{"compound": "C", "space_group": "Fd-3m", "method": "WC", "νH": 0.079, "empirical Vickers hardness estimate [GPa]": 76.77, "polycrystalline P-wave velocity [km/s]": 17.92, "speed of sound (shear waves, polycrystal) [km/s]": 12.11, "elastic-constant Debye temperature TD [K]": 2196, "experiment": "Poisson's ratio = 0.07 (diamond, indenter), Knoop hardness = 7000 kgf/mm² (diamond, natural), longitudinal speed of sound = 17.5 km/s (diamond), transverse speed of sound = 12300 m/s, or 12.3 km/s (diamond), Debye temperature = 1860 K (diamond, approximate)"}
{"compound": "zinc-blende SnC", "space_group": "F-43m", "method": "DFT-PBEsol", "νH": 0.233, "empirical Vickers hardness estimate [GPa]": 13.35, "polycrystalline P-wave velocity [km/s]": 6.098, "speed of sound (shear waves, polycrystal) [km/s]": 3.598, "elastic-constant Debye temperature TD [K]": 472.1}
{"compound": "galena (PbS)", "space_group": "Fm-3m", "method": "DFT-PBEsol", "νH": 0.268, "polycrystalline P-wave velocity [km/s]": 3.677, "speed of sound (shear waves, polycrystal) [km/s]": 2.071, "elastic-constant Debye temperature TD [K]": 232.6, "experiment": "Poisson's ratio = 0.28 (galena, isotropic mean value for mineral), longitudinal speed of sound = 4080 m/s (cubic, 298 K), transverse speed of sound = 2.049 km/s (295 K, Voigt-Reuss-Hill average of measured elastic constants), Debye temperature = 225 K (NaCl type, calorimetric)"}
{"compound": "alpha-Sn", "method": "DFT-PBEsol", "νH": 0.277, "empirical Vickers hardness estimate [GPa]": 3.339, "polycrystalline P-wave velocity [km/s]": 3.560, "speed of sound (shear waves, polycrystal) [km/s]": 1.976, "elastic-constant Debye temperature TD [K]": 200.7, "experiment": "Debye temperature = 210 K (gray, calorimetric, low-temperature limit); Sn (I41/amd): transverse speed of sound = 1.67 km/s (293 K, isotropic solid); Sn (bct, I41/amd): Vickers hardness = 5 kgf/mm² (annealed); Sn (beta (white tin), I41/amd): Poisson's ratio = 0.33; Sn (white, I41/amd): longitudinal speed of sound = 3.3 km/s (298 K)"}
{"compound": "HfCd2", "space_group": "Fd-3m", "system": "at the lattice parameters of HfZn2", "method": "DFT-PBEsol", "νH": 0.335, "polycrystalline P-wave velocity [km/s]": 5.719, "speed of sound (shear waves, polycrystal) [km/s]": 2.848, "elastic-constant Debye temperature TD [K]": 379.6}
{"compound": "Li2InMg", "space_group": "Fm-3m", "system": "at a pressure of 2 GPa", "method": "DFT (LDA)", "νH": 0.220, "polycrystalline P-wave velocity [km/s]": 4.866, "speed of sound (shear waves, polycrystal) [km/s]": 2.917, "elastic-constant Debye temperature TD [K]": 376.2}
{"compound": "α′-Ag3In", "space_group": "Pm-3m", "method": "WC", "νH": 0.382, "polycrystalline P-wave velocity [km/s]": 3.723, "speed of sound (shear waves, polycrystal) [km/s]": 1.629, "elastic-constant Debye temperature TD [K]": 208.7}
{"compound": "cubic BaZrO3", "space_group": "Pm-3m", "system": "on the lattice of SrZrO3", "method": "DFT-PBE", "νH": 0.255, "polycrystalline P-wave velocity [km/s]": 7.150, "speed of sound (shear waves, polycrystal) [km/s]": 4.102, "elastic-constant Debye temperature TD [K]": 554.0, "experiment": "unstrained BaZrO3 (Pm-3m): Poisson's ratio = 0.31, Debye temperature = 544 K (from elastic constants, ultrasonic pulse echo)"}
{"compound": "Sb", "space_group": "Pm-3m", "method": "DFT-PBEsol", "νH": 0.323, "polycrystalline P-wave velocity [km/s]": 3.734, "speed of sound (shear waves, polycrystal) [km/s]": 1.908, "elastic-constant Debye temperature TD [K]": 208.2, "experiment": "Sb (R-3m): Poisson's ratio = 0.33 (293 K), transverse speed of sound = 1800 m/s (295 K); Sb (rhombohedral, R-3m): Debye temperature = 211 K (0 K); Sb (α-As type, R-3m): longitudinal speed of sound = 3140 m/s, or 3.14 km/s"}
{"compound": "cubic perovskite BaMoO3", "space_group": "Pm-3m", "method": "DFT-PBEsol", "νH": 0.292, "polycrystalline P-wave velocity [km/s]": 6.711, "speed of sound (shear waves, polycrystal) [km/s]": 3.640, "elastic-constant Debye temperature TD [K]": 515.5}
{"compound": "InP", "method": "DFT (r2SCAN)", "νH": 0.280, "empirical Vickers hardness estimate [GPa]": 5.261, "polycrystalline P-wave velocity [km/s]": 4.926, "speed of sound (shear waves, polycrystal) [km/s]": 2.722, "elastic-constant Debye temperature TD [K]": 305.8, "experiment": "Poisson's ratio = 0.36, microindentation hardness = 540 kgf/mm², or 5.3 GPa, longitudinal speed of sound = 5.16 km/s, transverse speed of sound = 3.1 km/s (zincblende, 300 K), Debye temperature = 425 K"}
{"compound": "rock-salt PbTe", "space_group": "Fm-3m", "method": "DFT-PBEsol", "remark": "doubtful", "νH": 0.246, "experiment": "Poisson's ratio = 0.27 (cubic, polycrystal, 293 K)"}
{"compound": "cubic CsPbBr3", "space_group": "Pm-3m", "method": "RPBE", "νH": 0.296, "polycrystalline P-wave velocity [km/s]": 2.470, "speed of sound (shear waves, polycrystal) [km/s]": 1.329, "elastic-constant Debye temperature TD [K]": 123.0}
{"compound": "zinc-blende CdSe", "space_group": "F-43m", "method": "PBE+D3(BJ)", "νH": 0.376, "polycrystalline P-wave velocity [km/s]": 3.515, "speed of sound (shear waves, polycrystal) [km/s]": 1.568, "elastic-constant Debye temperature TD [K]": 172.2, "experiment": "CdSe (P63mc): Poisson's ratio = 0.37, longitudinal speed of sound = 3.68 km/s (polycrystal, 295 K, ultrasonic pulse-echo), transverse speed of sound = 1.54 km/s (single crystal, 300 K, piezoelectrically active shear mode), Debye temperature = 182 K"}
{"compound": "AuCu3-type YTl3", "space_group": "Pm-3m", "method": "DFT-PBEsol", "νH": 0.347, "polycrystalline P-wave velocity [km/s]": 2.683, "speed of sound (shear waves, polycrystal) [km/s]": 1.298, "elastic-constant Debye temperature TD [K]": 147.1}
{"compound": "beta′-ZnAg", "space_group": "Pm-3m", "method": "DFT-PBEsol", "νH": 0.388}
{"compound": "cubic BAs", "space_group": "F-43m", "method": "GFN1-xTB (tight binding)", "νH": 0.179, "empirical Vickers hardness estimate [GPa]": 19.48, "polycrystalline P-wave velocity [km/s]": 7.779, "speed of sound (shear waves, polycrystal) [km/s]": 4.864, "elastic-constant Debye temperature TD [K]": 677.5, "experiment": "Poisson's ratio = 0.22 (cubic), Knoop hardness = 19 GPa, Debye temperature = 800 K (zincblende)"}
{"compound": "MgTe", "space_group": "F-43m", "method": "DFT-PBE", "νH": 0.337, "polycrystalline P-wave velocity [km/s]": 3.725, "speed of sound (shear waves, polycrystal) [km/s]": 1.848, "elastic-constant Debye temperature TD [K]": 189.8}
{"compound": "TlMnF3", "space_group": "Pm-3m", "system": "at the lattice parameters of KMnF3", "method": "DFT (r2SCAN)", "νH": 0.343, "polycrystalline P-wave velocity [km/s]": 4.346, "speed of sound (shear waves, polycrystal) [km/s]": 2.124, "elastic-constant Debye temperature TD [K]": 290.2}
{"compound": "ordered Ba0.5Ca0.5TiO3", "space_group": "Fm-3m", "method": "DFT-PBEsol", "νH": 0.241, "polycrystalline P-wave velocity [km/s]": 8.142, "speed of sound (shear waves, polycrystal) [km/s]": 4.755, "elastic-constant Debye temperature TD [K]": 684.9}
{"compound": "CdSn3Te4", "space_group": "Pm-3m", "method": "DFT-PBE", "νH": 0.263, "polycrystalline P-wave velocity [km/s]": 3.377, "speed of sound (shear waves, polycrystal) [km/s]": 1.915, "elastic-constant Debye temperature TD [K]": 200.1}
{"compound": "cubic PbHfO3", "space_group": "Pm-3m", "method": "revTPSS", "νH": 0.280, "polycrystalline P-wave velocity [km/s]": 5.408, "speed of sound (shear waves, polycrystal) [km/s]": 2.990, "elastic-constant Debye temperature TD [K]": 411.9}
{"compound": "diamond-cubic Ge", "space_group": "Fd-3m", "method": "DFT (LDA)", "νH": 0.198, "empirical Vickers hardness estimate [GPa]": 8.297, "polycrystalline P-wave velocity [km/s]": 5.142, "speed of sound (shear waves, polycrystal) [km/s]": 3.155, "elastic-constant Debye temperature TD [K]": 370.9, "experiment": "Poisson's ratio = 0.28, microindentation hardness = 800 kgf/mm² (single crystal), longitudinal speed of sound = 5.32 km/s, transverse speed of sound = 3.26 km/s, Debye temperature = 374 K"}
{"compound": "CsCl-type ScAg", "method": "DFT-PBEsol", "νH": 0.333, "polycrystalline P-wave velocity [km/s]": 4.590, "speed of sound (shear waves, polycrystal) [km/s]": 2.296, "elastic-constant Debye temperature TD [K]": 285.6}